Relaxed structures from a DFT study of Li on Ti's site in BaTiO3 (P4mm)

They can include metastable forms and reference structures, such as a clean host or a free molecule. Learned potentials proposed many of the starting structures, and made any amorphous part.

A periodic cell (Ba26LiO78Ti25, atomic moments summing to 0.9 μB), relaxed in r2SCAN with forces of up to 0.11 eV/Å left:
130
Lattice="11.9159 3.972 0 0 11.9159 -4.1134 3.972 0 12.3402" pbc="T T T"
Ti 5.922 9.94 -2.161
Ti 1.955 9.985 -2.164
Ti 9.891 9.952 -2.176
Ti 9.903 13.895 -2.15
O 1.986 7.878 -2.012
O 5.963 7.931 -2.004
O 3.999 9.89 -2.014
O 7.944 9.92 -2.014
O 11.895 9.928 -2.026
O 2.02 11.771 -1.991
O 5.99 11.901 -2.015
O 9.915 11.919 -2.007
O 8.001 13.931 -1.994
O 11.905 13.872 -2.011
Ba 11.839 8.061 -0.088
Ba 3.929 3.968 0.016
Ba 7.909 3.962 -0.038
Ba 3.949 7.959 -0.03
Ba 7.905 7.97 -0.044
Ba 3.962 11.914 -0.034
Ba 7.932 11.924 -0.034
Ba 11.907 11.933 -0.03
O 5.981 1.992 0.082
O 1.97 5.989 0.085
O 5.928 5.961 0.112
O 9.927 5.973 0.111
O 1.981 9.918 0.12
O 5.954 9.939 0.115
O 9.9 9.949 0.122
O 9.934 13.915 0.113
O 0.961 2.018 1.109
Ti 9.757 5.973 1.945
Ti 5.914 1.991 1.951
Ti 1.939 5.934 1.952
Ti 5.866 5.963 1.957
Ti 1.974 9.907 1.966
Ti 5.942 9.934 1.956
Ti 9.914 9.959 1.97
Ti 9.916 13.916 1.951
O 4.107 1.994 2.07
O 5.979 4.011 2.103
O 9.969 4.022 2.107
O 2.003 4.15 2.141
O 3.983 6.017 2.102
O 7.93 5.983 2.092
O 11.959 5.952 2.1
O 9.956 7.929 2.111
O 1.976 8.008 2.136
O 5.967 7.965 2.113
O 7.943 9.932 2.12
O 3.98 9.95 2.11
O 11.876 9.979 2.106
O 5.965 11.927 2.099
O 9.905 11.93 2.114
O 11.893 13.924 2.114
Li 2.264 1.955 2.435
Ba 3.948 3.973 4.076
Ba 7.935 3.972 4.088
Ba 11.954 3.958 4.102
Ba 3.96 7.959 4.094
Ba 7.927 7.967 4.102
Ba 11.948 7.967 4.103
Ba 3.948 11.897 4.08
Ba 7.946 11.911 4.087
Ba 11.896 11.932 4.091
O 5.961 1.993 4.209
O 5.95 5.967 4.217
O 9.976 5.969 4.178
O 9.92 9.937 4.229
O 13.893 9.967 4.246
O 13.888 13.909 4.233
O 1.998 1.991 4.334
O 5.954 9.963 4.256
O 9.885 13.914 4.261
Ti 5.944 1.987 6.047
Ti 9.941 5.969 6.044
Ti 13.902 5.947 6.123
Ti 5.949 5.951 6.061
Ti 5.954 9.919 6.106
Ti 9.921 9.941 6.079
Ti 13.891 9.933 6.08
Ti 9.904 13.911 6.111
Ti 13.872 13.886 6.071
O 3.987 1.998 6.242
O 7.943 2.006 6.212
O 5.957 3.987 6.201
O 9.921 3.989 6.208
O 3.975 5.972 6.217
O 7.951 5.967 6.191
O 11.893 5.97 6.243
O 9.92 7.949 6.211
O 5.958 7.954 6.216
O 3.962 9.931 6.211
O 7.937 9.946 6.229
O 11.903 9.939 6.219
O 9.904 11.921 6.234
O 13.889 11.93 6.236
O 11.896 13.903 6.212
O 13.896 3.981 6.258
O 13.897 7.971 6.251
O 5.945 11.973 6.291
Ba 15.82 15.795 8.15
Ba 3.951 4.008 8.191
Ba 7.95 4.003 8.191
Ba 11.894 3.974 8.207
Ba 3.969 7.939 8.204
Ba 7.931 7.937 8.199
Ba 11.895 7.947 8.203
Ba 7.922 11.921 8.245
Ba 11.897 11.922 8.201
O 5.959 1.997 8.258
O 5.959 5.928 8.347
O 9.919 5.957 8.35
O 5.953 9.909 8.299
O 9.91 9.937 8.329
O 13.884 9.946 8.327
O 13.887 13.906 8.336
O 13.905 5.966 8.364
Ti 5.927 1.997 10.045
Ti 5.949 6.005 10.203
Ti 9.9 5.965 10.193
Ti 13.873 5.961 10.201
O 13.889 3.972 10.339
O 7.942 5.932 10.345
O 11.921 5.951 10.347
O 13.887 7.95 10.33
O 3.995 1.983 10.358
O 7.878 1.984 10.415
O 5.94 3.898 10.41
O 9.909 3.971 10.355

A periodic cell (Ba12LiO36Ti11, charge -1), relaxed in r2SCAN with forces of up to 0.14 eV/Å left:
60
Lattice="-3.972 -7.944 -4.1134 3.972 -7.944 4.1134 -7.944 3.972 4.1134" pbc="T T T"
O -4.419 -5.975 -2.685
O -1.956 -11.997 -1.961
O -2.032 -8.078 -2.014
O -7.972 -5.957 -2.019
O -5.998 -7.986 -1.948
Ti -6.163 -5.853 -1.779
Ba -3.974 -11.899 -0.001
Ba -3.957 -7.948 0.007
Ba -0.06 -7.916 -0.037
O -5.893 -5.959 0.033
Ba -0.061 -4.004 -0.031
Ba -3.944 -3.949 0.045
O -1.985 -1.978 -0.023
O -1.98 -9.954 0.116
Ba -7.959 -7.951 0.051
O -9.928 -6.019 0.079
Ba -8.036 -3.901 0.098
O -5.921 -1.961 0.067
O -2.013 -5.977 0.198
O -1.58 -13.916 0.412
Ti -5.988 -1.962 1.943
Ti -2.027 -9.875 2
O -5.943 -7.935 2.037
Ti -9.978 -5.932 1.972
Ti -2.018 -5.928 2.012
Li -9.762 -1.965 1.984
O 1.942 -11.803 2.062
Ti -5.989 -9.912 2.15
O -3.945 -9.914 2.051
O 0.001 -9.893 2.085
O -1.979 -7.974 2.136
O 2.02 -7.881 2.114
O -7.905 -5.957 2.061
O -3.958 -5.978 2.132
O -5.919 -3.991 2.058
O -1.969 -4.018 2.112
O 0.007 -2.051 2.068
O -7.802 -1.989 2.081
O -3.922 -2.033 2.076
O -5.903 -0.002 2.1
O -2.042 -11.911 2.217
Ti 1.921 -9.984 2.167
O 0.065 -5.975 2.181
Ti -5.968 -5.923 2.192
Ti -2.013 -1.93 2.177
O -5.947 -9.928 3.951
Ba -4.025 -7.959 4.147
Ba -7.906 -7.857 4.093
Ba 0.027 -7.94 4.129
O -5.963 -5.914 4.082
Ba -3.965 -3.981 4.119
O -1.955 -2.025 4.069
Ba -7.9 3.878 4.075
O -1.985 -5.989 4.226
O -5.957 -1.988 4.154
Ti -5.955 -2.001 5.964
Ti -2.061 -5.968 6.083
O -3.953 -1.991 6.129
O -3.955 -5.975 6.183
O -1.966 -4.007 6.179

A periodic cell (Ba12LiO36Ti11, charge +1), relaxed in HSE06 with forces of up to 0.15 eV/Å left:
60
Lattice="-3.972 -7.944 -4.1134 3.972 -7.944 4.1134 -7.944 3.972 4.1134" pbc="T T T"
O -3.442 -6.106 -2.459
Ti -6.15 -5.955 -2.176
O -1.968 -11.97 -1.971
O -7.934 -5.942 -2.006
O -3.944 -10.015 -1.892
O -5.885 -7.882 -1.949
O -1.914 -3.727 -1.91
Ti -2.089 -10.175 -1.807
Ba -3.944 -3.972 -0.059
Ba -7.868 -3.922 -0.052
O -1.988 -9.862 0.024
Ba -3.996 -7.896 0.011
Ba -0.038 -3.945 -0.008
O -5.919 -1.961 0.047
O -2.045 -13.903 0.136
Ba 0.021 -11.971 0.064
O -5.957 -9.914 0.086
O -5.909 -5.968 0.127
O -1.978 -5.998 0.192
O -9.892 -5.873 0.246
O -1.99 -1.93 0.173
O -9.919 -4.711 1.117
Ti -6.056 -9.934 1.849
Ti -6.012 -5.944 1.976
Ti -2.051 -5.91 1.958
Ti -6.012 -1.977 1.978
Ti -2.046 -1.957 1.964
O -1.9 -11.979 2.11
O -5.92 -11.89 2.116
O -3.927 -9.953 2.136
O -7.918 -9.933 2.055
O -0.019 -9.887 2.084
Ti -2.011 -9.847 2.105
O -5.909 -8.014 2.13
O -1.987 -7.997 2.126
O 1.953 -7.872 2.073
O -3.942 -5.993 2.134
O 0.017 -5.949 2.105
O -5.898 -3.965 2.084
O -2.003 -3.972 2.109
O -7.768 -1.996 2.109
O -3.901 -1.936 2.121
O -7.85 -6.01 2.165
O -5.942 0.079 2.163
Li -9.698 -1.67 2.282
Ba 3.868 -7.916 4.037
Ba -4.015 -3.965 4.039
Ba -4.073 -7.971 4.136
Ba -0.026 -7.941 4.081
Ba -7.935 -3.956 4.088
Ba -0.073 -4.006 4.137
Ba -4.003 0.019 4.114
O -2.001 -5.964 4.224
O -5.949 -5.929 4.213
O -5.963 -1.977 4.206
O -6.395 -9.968 4.682
Ti -6.018 -5.964 6.044
Ti -2.103 -5.933 6.005
Ti -6.04 -2.051 6.033
O -3.931 -5.878 6.193

A periodic cell (Ba12LiO36Ti11, net moment 1 μB), relaxed in HSE06 with forces of up to 0.19 eV/Å left:
60
Lattice="-3.972 -7.944 -4.1134 3.972 -7.944 4.1134 -7.944 3.972 4.1134" pbc="T T T"
O -3.014 -5.937 -2.993
Ti -6.121 -5.956 -2.173
O -3.942 -9.961 -2.053
O -1.954 -11.957 -2.023
O -5.891 -7.892 -2.002
O -3.885 -5.969 -2.018
O -7.924 -5.939 -2.01
Li -1.664 -6.022 -1.704
O -5.901 -9.922 0.034
Ba -3.903 -7.959 -0.034
O -9.926 -5.982 0.039
Ba -7.943 -3.985 0.01
Ba -3.924 -3.962 -0.032
O -1.964 -13.885 0.148
O -5.873 -5.991 0.094
O -5.89 -1.997 0.096
O -1.981 -1.955 0.112
O -2.019 -9.959 0.196
O -1.944 -5.98 0.214
Ti -5.971 -9.933 1.794
Ti -5.951 -5.951 1.926
Ti -9.992 -5.928 1.872
Ti -5.977 -1.989 1.923
Ti -2.007 -1.995 1.923
Ti -2.01 -9.935 2
O -7.84 -6.013 2.036
Ti -2.005 -5.97 1.977
O -7.843 -9.924 2.113
O 0.001 -9.9 2.079
O 2.014 -7.882 2.094
O -3.926 -5.98 2.132
O 0.043 -5.956 2.116
O -9.848 -4.17 2.129
O -5.882 -4.005 2.066
O -1.968 -3.955 2.102
O -7.759 -1.999 2.051
O -3.881 -1.965 2.102
O -5.909 0.036 2.074
O -1.935 -11.955 2.16
O -5.916 -11.849 2.17
O -3.974 -9.948 2.203
O -5.894 -8.02 2.165
O -1.982 -7.962 2.152
Ba -0.001 -7.945 4.043
Ba -8.035 -7.839 3.975
Ba 0.018 -3.976 4.033
Ba -7.962 -0.019 4.048
Ba -3.982 -7.931 4.11
Ba -7.945 -3.989 4.057
Ba -3.994 -3.976 4.053
Ba -3.986 -0.007 4.066
O -5.959 -5.93 4.172
O -1.963 -5.926 4.245
O -5.929 -1.987 4.218
Ti -6.026 -6.004 6.015
Ti -5.996 -1.992 6.033
Ti -2.06 -5.971 6.062
O -5.894 -7.756 6.233
O -3.913 -5.907 6.175
Ba -4.062 -4.045 8.092

A periodic cell (Ba12LiO36Ti11, charge -1), relaxed in HSE06 with forces of up to 0.16 eV/Å left:
60
Lattice="-3.972 -7.944 -4.1134 3.972 -7.944 4.1134 -7.944 3.972 4.1134" pbc="T T T"
Ti -5.895 -5.97 -2.149
O -1.962 -11.947 -2.019
O -5.983 -7.942 -1.984
O -4.108 -5.993 -2.003
O -8.043 -5.949 -1.955
O -3.919 -10.015 -1.882
Ti -2.077 -10.161 -1.784
Ba -7.883 -3.915 -0.088
O -5.969 -9.915 0.007
Ba -4.041 -7.933 0.017
Ba -3.942 -3.997 -0.042
Ba -0.084 -3.999 -0.045
O -2.019 -13.882 0.133
O -1.942 -9.876 0.054
O -5.992 -5.931 0.136
O -5.923 -1.961 0.062
O -1.974 -6.031 0.175
O -1.956 -1.978 0.182
O -9.885 -5.549 0.454
O -9.893 -4.444 1.43
Ti -2.032 -5.965 1.942
Li -9.916 -1.79 1.945
O -3.891 -9.923 2.039
O -5.918 -7.926 2.039
Ti -6.02 -5.955 1.961
Ti -6.04 -1.99 1.964
O -1.967 -11.87 2.092
O 2 -11.765 2.11
Ti -6.022 -9.931 2.08
Ti -1.983 -9.9 2.072
O 0.013 -9.895 2.103
O -1.962 -7.977 2.13
O 1.986 -7.881 2.115
O -3.948 -5.985 2.117
O 0.027 -5.957 2.11
O -5.917 -3.964 2.105
O -1.986 -4.013 2.111
O -7.814 -2.022 2.073
O -3.93 -1.993 2.112
Ti -2.063 -1.988 2.063
O -7.864 -6.023 2.231
O -5.963 0.029 2.191
O -5.939 -9.905 3.888
Ba -4.025 -7.971 4.091
Ba 0.032 -7.958 4.113
Ba 3.91 -7.905 4.08
Ba -7.923 -3.968 4.086
Ba -3.97 -3.959 4.071
Ba -3.965 -0.005 4.105
Ba -7.87 -8.018 4.173
O -1.993 -6.011 4.201
Ba -0.064 -4.007 4.167
O -5.972 -1.999 4.217
O -5.914 -5.929 4.257
Ti -1.989 -5.951 5.971
Ti -6.007 -2.062 6.047
Ti -5.941 -6.002 6.085
O -1.991 -3.988 6.133
O -3.989 -1.973 6.175
O -3.93 -5.924 6.283

A periodic cell (Ba12LiO36Ti11, charge -3), relaxed in HSE06 with forces of up to 0.29 eV/Å left:
60
Lattice="-3.972 -7.944 -4.1134 3.972 -7.944 4.1134 -7.944 3.972 4.1134" pbc="T T T"
Ti -5.912 -5.955 -2.159
O -1.97 -11.969 -1.977
O -3.951 -9.976 -2.003
O -1.976 -8.114 -2.021
O -5.979 -7.938 -1.994
O -7.998 -5.946 -1.978
O -4.123 -5.947 -2.01
Ba -3.964 -7.939 -0.07
Ba -3.931 -3.986 -0.071
O -5.935 -9.918 0.042
Ba -7.992 -3.945 -0.016
O -2.011 -13.889 0.125
O -1.956 -9.944 0.137
O -9.939 -6.003 0.099
O -5.967 -5.93 0.13
O -5.924 -1.998 0.1
O -1.995 -5.971 0.24
O -1.975 -1.971 0.169
Ti -5.97 -5.955 1.946
Ti -9.964 -5.937 1.936
Li -9.941 -1.997 1.948
Ti -6.009 -1.995 1.934
Ti -1.994 -9.928 1.956
Ti -2.005 -5.968 1.997
Ti -2.028 -1.995 2.036
O -5.949 -11.929 2.065
O -2.009 -11.888 2.124
O 1.992 -11.746 2.104
O -7.944 -9.923 2.057
Ti -5.975 -9.929 2.08
O -3.934 -9.916 2.062
O -0.004 -9.888 2.11
O -1.995 -7.956 2.145
O -5.935 -7.915 2.065
O 1.998 -7.886 2.145
O -7.904 -5.992 2.107
O -3.976 -5.971 2.143
O -0.003 -5.965 2.131
O -5.921 -3.982 2.105
O -1.991 -3.988 2.142
O -7.795 -1.996 2.082
O -3.924 -1.998 2.123
O -5.934 -0.003 2.103
O -5.952 -9.925 3.929
Ba -7.979 -3.946 4.033
Ba -7.994 -0.016 4.043
Ba -7.93 -11.895 4.106
Ba -7.91 -7.972 4.099
Ba -4.017 -7.973 4.112
Ba 0.015 -7.952 4.088
Ba -3.966 -3.956 4.104
Ba -0.016 -3.958 4.09
Ba -3.966 -0.017 4.088
O -5.964 -5.913 4.224
O -5.97 -1.988 4.237
O -1.991 -5.984 4.252
Ti -5.961 -5.978 6.063
Ti -1.967 -5.967 6.074
Ti -5.984 -1.982 6.061
O -3.957 -5.921 6.231

A periodic cell (Ba12LiO36Ti11, charge -2, net moment 1 μB), relaxed in HSE06 with forces of up to 0.14 eV/Å left:
60
Lattice="-3.972 -7.944 -4.1134 3.972 -7.944 4.1134 -7.944 3.972 4.1134" pbc="T T T"
Ti -6.083 -5.91 -2.191
O -1.962 -11.967 -1.996
O -3.942 -9.977 -2.013
O -1.969 -8.111 -2.019
O -5.839 -7.819 -1.996
O -4.098 -6.031 -2.002
O -7.948 -5.94 -1.983
O -5.924 -9.908 0.007
Ba -3.969 -7.963 -0.017
Ba -3.947 -3.98 -0.022
Ba -8.005 -3.929 0.005
O -2.031 -13.859 0.113
O -1.949 -9.952 0.149
O -9.928 -5.99 0.085
O -5.915 -1.998 0.102
O -2.001 -5.972 0.238
O -5.969 -5.91 0.152
O -1.962 -1.959 0.166
Ti -9.971 -5.93 1.921
Ti -6.013 -1.992 1.938
O -7.932 -9.925 2.048
Ti -2.003 -9.922 1.959
Ti -5.982 -5.955 1.95
Ti -2.019 -6.003 1.991
Ti -2.004 -2.061 2.042
Li -9.867 -2.03 1.989
O -1.925 -11.926 2.128
O 1.95 -11.766 2.112
O -3.904 -9.953 2.07
Ti -5.999 -9.939 2.087
O 0.001 -9.877 2.12
O -1.99 -7.959 2.145
O -5.919 -7.922 2.061
O 2.002 -7.881 2.137
O -7.893 -5.992 2.116
O -0.007 -5.956 2.12
O -5.897 -3.962 2.119
O -1.993 -3.961 2.127
O -7.795 -1.985 2.08
O -3.887 -1.93 2.116
O -5.924 0.017 2.102
O -3.957 -5.968 2.153
O -5.955 -9.931 3.912
Ba -7.976 -3.954 4.03
Ba -7.996 -0.022 4.04
Ba -7.925 -7.964 4.064
Ba -4.041 -7.987 4.113
Ba 0.01 -7.964 4.084
Ba -3.987 -3.956 4.107
Ba -0.029 -3.944 4.077
Ba -3.963 -0.016 4.102
O -1.986 -5.981 4.247
O -5.971 -5.923 4.236
O -5.969 -1.98 4.226
Ti -6.012 -5.993 6.069
Ti -2.047 -5.974 6.064
Ti -6.006 -1.978 6.05
O -3.945 -5.938 6.22
O -1.97 -3.993 6.165
Ba -3.977 -3.954 8.199

A periodic cell (Ba12LiO36Ti11, charge +1), relaxed in DD-RSH-CAM with forces of up to 0.17 eV/Å left:
60
Lattice="-3.972 -7.944 -4.1134 3.972 -7.944 4.1134 -7.944 3.972 4.1134" pbc="T T T"
O -3.418 -6.109 -2.461
Ti -6.167 -5.958 -2.182
O -1.968 -11.984 -1.962
O -5.887 -7.883 -1.95
O -7.949 -5.937 -2.003
O -3.947 -10.021 -1.887
O -1.912 -3.72 -1.913
Ti -2.1 -10.182 -1.805
Ba -3.942 -3.97 -0.065
Ba -7.878 -3.912 -0.052
O -1.983 -9.88 0.033
Ba -7.975 -7.91 0.005
Ba -3.999 -7.894 0.012
Ba -0.038 -3.934 -0.015
O -2.046 -13.918 0.143
Ba 0.022 -11.976 0.069
O -5.966 -9.915 0.082
O -5.923 -5.964 0.128
O -5.921 -1.96 0.052
O -1.974 -5.985 0.218
O -1.981 -1.925 0.196
O -9.896 -5.872 0.27
O -9.914 -4.722 1.137
Ti -6.059 -9.93 1.839
O -7.908 -9.934 2.048
Ti -6.017 -5.941 1.969
Ti -2.054 -5.898 1.972
Ti -6.003 -1.978 1.964
Ti -2.055 -1.958 1.977
O -1.903 -12.003 2.12
O -5.92 -11.885 2.104
O -3.918 -9.957 2.128
O -0.018 -9.889 2.08
Ti -2.015 -9.843 2.102
O -5.905 -8.026 2.126
O -1.991 -8.004 2.122
O 1.955 -7.88 2.076
O -3.938 -5.993 2.13
O 0.019 -5.951 2.107
O -5.906 -3.962 2.075
O -2.003 -3.975 2.117
O -7.752 -1.982 2.105
O -3.907 -1.936 2.125
O -5.942 0.088 2.15
O -7.838 -6.016 2.169
Li -9.693 -1.657 2.278
Ba 3.874 -7.918 4.032
Ba -4.027 -3.965 4.035
Ba -4.079 -7.967 4.124
Ba -0.021 -7.946 4.078
Ba -0.069 -4.007 4.143
Ba -7.945 -3.95 4.074
O -2.002 -5.963 4.219
O -5.948 -5.925 4.209
O -5.962 -1.968 4.218
O -6.378 -9.978 4.692
Ti -6.019 -5.959 6.029
Ti -2.103 -5.935 5.989
Ti -6.046 -2.055 6.029
O -3.923 -5.875 6.186

A periodic cell (Ba12LiO36Ti11, net moment 1 μB), relaxed in DD-RSH-CAM with forces of up to 0.17 eV/Å left:
60
Lattice="-3.972 -7.944 -4.1134 3.972 -7.944 4.1134 -7.944 3.972 4.1134" pbc="T T T"
O -3.055 -5.938 -2.917
Ti -6.133 -5.958 -2.166
O -1.951 -11.96 -2.021
O -5.902 -7.894 -2
O -3.923 -5.967 -1.966
O -7.928 -5.938 -2.01
Li -1.646 -6.034 -1.69
O -5.902 -9.922 0.027
Ba -3.892 -7.964 -0.037
O -9.928 -5.983 0.034
Ba -7.942 -3.982 0.005
Ba -3.914 -3.953 -0.03
O -5.88 -5.987 0.103
O -5.887 -1.998 0.092
O -1.975 -1.944 0.127
O -1.965 -13.882 0.165
O -2.014 -9.97 0.213
O -1.937 -5.984 0.225
Ti -5.968 -9.933 1.785
Ti -10.001 -5.943 1.855
Ti -5.953 -5.949 1.925
Ti -5.972 -1.989 1.909
Ti -2.011 -1.994 1.927
Ti -2.009 -9.936 2.004
O -7.835 -6.015 2.031
Ti -2.008 -5.971 1.982
O -7.836 -9.922 2.102
O 0.001 -9.897 2.08
O -5.889 -8.023 2.146
O -1.979 -7.962 2.149
O 2.017 -7.873 2.099
O -3.924 -5.981 2.123
O 0.046 -5.956 2.115
O -9.845 -4.202 2.125
O -5.883 -4.006 2.055
O -1.967 -3.956 2.098
O -7.742 -2.002 2.054
O -3.885 -1.971 2.101
O 0.027 -2.02 2.055
O -5.914 0.037 2.066
O -1.945 -11.955 2.16
O -5.914 -11.843 2.155
O -3.978 -9.944 2.189
Ba -0.002 -7.947 4.046
Ba -8.016 -7.849 3.968
Ba -7.94 -3.998 4.047
Ba -3.994 -3.984 4.046
Ba 0.015 -3.978 4.028
Ba -7.965 -0.015 4.038
Ba -3.978 -7.928 4.1
Ba -3.991 -0.001 4.061
O -5.956 -5.928 4.176
O -5.926 -1.986 4.22
O -1.963 -5.929 4.252
Ti -6.027 -5.989 6.009
Ti -6.004 -1.992 6.021
Ti -2.054 -5.971 6.064
O -5.889 -7.723 6.231
O -3.903 -5.902 6.171
Ba -4.051 -4.032 8.086

A periodic cell (Ba12LiO36Ti11, charge -1), relaxed in DD-RSH-CAM with forces of up to 0.17 eV/Å left:
60
Lattice="-3.972 -7.944 -4.1134 3.972 -7.944 4.1134 -7.944 3.972 4.1134" pbc="T T T"
Ti -5.897 -5.974 -2.151
O -1.957 -11.955 -2.002
O -5.983 -7.941 -1.984
O -4.123 -5.99 -2.001
O -3.914 -10.021 -1.869
Ti -2.09 -10.165 -1.779
Ba -0.088 -4.002 -0.05
Ba -7.895 -3.906 -0.098
O -5.974 -9.916 0.011
Ba -4.046 -7.926 0.023
Ba -3.935 -3.999 -0.048
O -2.024 -13.893 0.14
O -1.937 -9.888 0.06
O -6 -5.923 0.135
O -5.915 -1.965 0.065
O -1.967 -6.021 0.208
O -1.944 -1.973 0.206
O -9.882 -5.557 0.477
O -9.887 -4.465 1.44
Ti -6.033 -1.997 1.949
Li -9.908 -1.761 1.943
O -3.874 -9.921 2.034
O -5.918 -7.926 2.033
Ti -6.023 -5.959 1.955
Ti -2.037 -5.962 1.964
O -1.97 -11.871 2.093
O 2.006 -11.756 2.109
O -7.953 -9.917 2.058
Ti -6.039 -9.932 2.075
Ti -1.988 -9.903 2.068
O 0.023 -9.891 2.099
O -1.962 -7.98 2.129
O 1.99 -7.886 2.115
O -3.941 -5.986 2.119
O 0.036 -5.961 2.115
O -5.917 -3.959 2.093
O -1.986 -4.014 2.124
O -7.795 -2.013 2.07
O -3.93 -1.989 2.114
Ti -2.071 -1.99 2.073
O -7.846 -6.024 2.23
O -5.961 0.034 2.17
O -4.083 1.999 2.152
O -5.94 -9.909 3.88
Ba -4.03 -7.976 4.075
Ba 0.032 -7.965 4.103
Ba 3.915 -7.908 4.078
Ba -7.933 -3.963 4.076
Ba -3.981 -3.958 4.067
Ba -3.967 0.001 4.102
Ba -7.872 -8.016 4.176
O -1.994 -6.012 4.195
Ba -0.07 -4.011 4.174
O -5.973 -1.994 4.232
O -5.912 -5.922 4.253
Ti -1.994 -5.957 5.957
Ti -6.015 -2.061 6.047
Ti -5.945 -5.997 6.067
O -1.994 -3.988 6.126
O -3.926 -5.923 6.275

A periodic cell (Ba12LiO36Ti11, charge -3), relaxed in DD-RSH-CAM with forces of up to 0.11 eV/Å left:
60
Lattice="-3.972 -7.944 -4.1134 3.972 -7.944 4.1134 -7.944 3.972 4.1134" pbc="T T T"
Ti -5.923 -5.953 -2.158
O -1.969 -11.975 -1.974
O -3.947 -9.976 -2.002
O -1.976 -8.138 -2.024
O -5.978 -7.939 -1.989
O -8.008 -5.944 -1.974
O -4.145 -5.948 -2.009
Ba -3.958 -7.936 -0.07
Ba -3.929 -3.991 -0.076
O -5.933 -9.917 0.038
Ba -7.999 -3.938 -0.015
O -2.012 -13.891 0.135
O -9.943 -6.006 0.102
O -5.967 -5.933 0.141
O -5.919 -1.998 0.105
O -1.956 -9.944 0.151
O -1.974 -1.971 0.187
O -1.993 -5.969 0.252
Ti -9.966 -5.951 1.931
Ti -5.971 -5.957 1.947
Li -9.944 -2 1.919
Ti -5.997 -1.997 1.929
Ti -1.995 -9.928 1.957
Ti -2.008 -5.97 2
Ti -2.026 -1.994 2.036
O -2.009 -11.886 2.128
O 1.99 -11.723 2.101
O -7.94 -9.924 2.056
Ti -5.975 -9.928 2.065
O -3.93 -9.917 2.063
O -0.004 -9.887 2.111
O -1.992 -7.956 2.149
O -5.937 -7.914 2.063
O 2 -7.88 2.148
O -7.898 -5.994 2.107
O -3.975 -5.971 2.145
O 0.001 -5.963 2.133
O -5.922 -3.984 2.104
O -1.989 -3.988 2.146
O -7.772 -1.996 2.08
O -3.917 -1.997 2.13
O -5.935 0 2.099
O -5.953 -9.925 3.89
Ba -7.988 -3.947 4.025
Ba -8.001 -0.016 4.034
Ba -7.925 -11.887 4.109
Ba -7.909 -7.979 4.103
Ba -4.025 -7.981 4.108
Ba 0.019 -7.953 4.089
Ba -3.966 -3.956 4.101
Ba -0.01 -3.955 4.094
Ba -3.966 -0.015 4.091
O -5.965 -5.91 4.228
O -1.989 -5.982 4.257
O -5.97 -1.987 4.251
Ti -5.964 -5.965 6.055
Ti -1.969 -5.966 6.071
Ti -5.984 -1.981 6.064
O -3.957 -5.918 6.227
O -1.979 -3.984 6.174

A periodic cell (Ba12LiO36Ti11, charge -2, net moment 1 μB), relaxed in DD-RSH-CAM with forces of up to 0.12 eV/Å left:
60
Lattice="-3.972 -7.944 -4.1134 3.972 -7.944 4.1134 -7.944 3.972 4.1134" pbc="T T T"
Ti -6.102 -5.941 -2.178
O -1.965 -11.972 -1.993
O -3.94 -9.982 -2.009
O -1.983 -8.128 -2.026
O -5.866 -7.821 -1.99
O -4.065 -5.957 -2.005
O -7.95 -5.935 -1.989
O -5.922 -9.905 0.008
Ba -3.968 -7.967 -0.016
Ba -3.933 -3.974 -0.012
Ba -8.005 -3.933 -0.001
O -2.03 -13.873 0.133
O -9.936 -5.994 0.088
O -5.912 -2.002 0.11
O -1.948 -9.955 0.164
O -5.958 -5.92 0.154
O -1.966 -1.953 0.191
O -1.997 -5.975 0.262
Ti -5.984 -5.957 1.945
Ti -9.981 -5.941 1.915
Ti -6.004 -1.993 1.936
O -7.929 -9.926 2.043
Ti -1.999 -9.934 1.963
Ti -2.023 -6.005 2.007
Li -9.835 -2.021 1.964
O -1.912 -11.937 2.129
O 1.966 -11.734 2.109
O -3.895 -9.954 2.066
Ti -6.008 -9.943 2.076
O 0.007 -9.872 2.119
O -1.989 -7.962 2.146
O -5.923 -7.92 2.055
O 2.003 -7.876 2.138
O -7.892 -5.991 2.104
O -0.001 -5.959 2.127
O -5.903 -3.965 2.11
O -1.992 -3.956 2.136
O -7.777 -1.986 2.075
Ti -2.01 -2.05 2.052
O -3.896 -1.95 2.12
O -5.924 0.02 2.098
O -3.96 -5.966 2.156
O -5.947 -9.933 3.879
Ba -7.987 -3.952 4.018
Ba -8.011 -0.023 4.037
Ba -7.927 -7.963 4.055
Ba -4.042 -7.988 4.107
Ba 0.004 -7.971 4.08
Ba -3.988 -3.955 4.102
Ba -0.031 -3.944 4.077
Ba -3.968 -0.022 4.098
O -5.974 -5.918 4.234
O -5.974 -1.982 4.238
O -1.985 -5.98 4.257
Ti -6.013 -1.981 6.05
Ti -6.018 -5.978 6.058
Ti -2.053 -5.972 6.064
O -3.937 -5.929 6.219
O -1.975 -3.992 6.163
Ba -3.984 -3.957 8.197
